Au2TiF6 [P-31m] by DFT (PBEsol) (remark: doubtful) -> mean electronic relative permittivity 5.618, long-wavelength refractive index (mean over directions) 2.370
cubic SrTiO3, -1.2% biaxial strain in the (111) plane by DFT (PBEsol) -> mean electronic relative permittivity 6.287, long-wavelength refractive index (mean over directions) 2.507, birefringence (extraordinary less ordinary index) 0.012 [experiment: unstrained SrTiO3 (Pm-3m): refractive index 2.49 (average index); unstrained SrTiO3 (cubic perovskite, Pm-3m): electronic permittivity 5.1 (single crystal, ellipsometry); unstrained SrTiO3 (phase not stated): size of the birefringence 0.0024 (single crystal, fully 18O-substituted, approximate low-temperature maximum, under 1.40 kV/cm along [110], rotating analyzer)]
Sb4N6S [Pnnm] by DFT (PBEsol) (remark: doubtful) -> mean electronic relative permittivity 7.000, long-wavelength refractive index (mean over directions) 2.646
Cd2SnO4 [Fddd] by SG4 (remark: doubtful) -> mean electronic relative permittivity 6.219, long-wavelength refractive index (mean over directions) 2.494
Li2BaGeO4 [I-42m] by HLE16 -> mean electronic relative permittivity 2.870, long-wavelength refractive index (mean over directions) 1.694, birefringence (extraordinary less ordinary index) 0.019
ordered AlAs0.75Sb0.25 [I212121] by DFT (PBEsol) (remark: doubtful) -> mean electronic relative permittivity 10.40, long-wavelength refractive index (mean over directions) 3.225
BaSrPCl [R3m] by DFT (PBEsol) (remark: doubtful) -> mean electronic relative permittivity 5.775, long-wavelength refractive index (mean over directions) 2.403
Fr2KAlCl6 [Fm-3m] by AK13 -> mean electronic relative permittivity 2.336, reflectance at 589 nm 4.966 %, refractive index at 589 nm 1.573, extinction coefficient at 589 nm 0.000, refractive index at 193 nm 1.743, extinction coefficient at 193 nm 0.000
C3H9Br2ITe [C2/c] by DFT (PBEsol) -> mean electronic relative permittivity 3.381, long-wavelength refractive index (mean over directions) 1.839
ZrTiPd2Si2 [P-4m2] by DFT (PBEsol) (remark: doubtful) -> mean electronic relative permittivity 19.91, long-wavelength refractive index (mean over directions) 4.463
InBN2 [P3m1] by DFT (PBEsol) (remark: doubtful) -> mean electronic relative permittivity 8.082, long-wavelength refractive index (mean over directions) 2.843
TiPdPb [F-43m] by DFT (PBEsol) (remark: doubtful) -> mean electronic relative permittivity 26.39, long-wavelength refractive index (mean over directions) 5.137
SrCuSeF [P4/nmm] by DFT (PBEsol) (remark: doubtful) -> mean electronic relative permittivity 6.160, long-wavelength refractive index (mean over directions) 2.482
Ag4HF3 [Pm-3m] by DFT (PBEsol) (remark: doubtful) -> mean electronic relative permittivity 10.42, long-wavelength refractive index (mean over directions) 3.228
C8H6Te2 [P21/c] by SOGGA11 -> mean electronic relative permittivity 3.626, long-wavelength refractive index (mean over directions) 1.904
Li2MgCdAs2 [P-4m2] by DFT (PBEsol) (remark: doubtful) -> mean electronic relative permittivity 10.61, long-wavelength refractive index (mean over directions) 3.257